Task: estimate the PBE0@PBE result for ordered W0.75Mo0.25S3 (P4).
Answer: calculated band gap 2.08 eV

Task: estimate the PBEsol0 result for ordered W0.5Mo0.5Se2 (P-6m2).
Answer: calculated band gap 2.03 eV
As measured, W0.5Mo0.5Se2 (monolayer, P63/mmc) has an optical gap of 1.57 eV (monolayer, 300 K, photoluminescence).

Task: estimate the GGA-PBEsol result for Ag3Cu5O4 (Cm) (under uniaxial strain of +0.8% in the [001] direction).
Answer: calculated band gap 0.30 eV

Task: estimate the PBEsol+D3(BJ) result for AuSbS2 (C2/m).
Answer: calculated band gap 0.00 eV

Task: estimate the B3LYP result for SnO2 (P42/nmc).
Answer: calculated band gap 2.42 eV
In the lab, SnO2 (rutile, P42/mnm) shows a band gap of 3.5 eV.

Task: estimate the r²SCAN result for Sr2YInTe5 (Cmc2_1).
Answer: calculated band gap 1.27 eV

Q: What does GGA-PBEsol give for Ag3NbSe4 (Ima2)?
A: The calculated band gap is 0.00 eV.

Task: estimate the HSE06@PBE result for 8H-silicon carbide (P6_3mc).
Answer: calculated band gap 2.72 eV
Measurements on it find a band gap of 2.8 eV (8-layer polytype, optical).

Task: estimate the HSE06@PBE result for spinel zirconium(IV) nitride.
Answer: calculated band gap 1.80 eV
Experiment gives Zr3N4 (cubic Th3P4 type, I-43d) a band gap of 1.6 eV (direct; spectroscopy combined with theory, soft X-ray spectroscopy).

Q: What does PBEsol+D3 give for ordered In0.75Al0.25N (Pc) (ε_biax = +2% in the (001) plane)?
A: The calculated band gap is 0.29 eV.

Q: What does GGA-PBE give for normal spinel Mg2TiO4 (Fd-3m) (at 2.5 GPa)?
A: The calculated band gap is 4.40 eV.

Task: estimate the GGA-PBEsol result for NaZn2 (P6/mmm) (at 8 GPa).
Answer: calculated band gap 0.00 eV

Task: estimate the HSE result for a two-dimensional crystal of tungsten disulfide (biaxial strain ε∥ = +4.8%).
Answer: calculated band gap 1.36 eV

Q: What does GGA-PBE give for HfWO5 (Pm) (under uniaxial strain of +2.4% in the [001] direction)?
A: The calculated band gap is 0.67 eV.

Task: estimate the LDA (VWN) result for silica (I4_1/amd) (under uniaxial strain of -1.6% in the [100] direction).
Answer: calculated band gap 5.85 eV
Experiment gives unstrained SiO2 (amorphous, fused silica) a band gap of 9.0 eV (298 K).

Q: What does rSCAN give for InSc3O6 (Cm)?
A: The calculated band gap is 4.25 eV.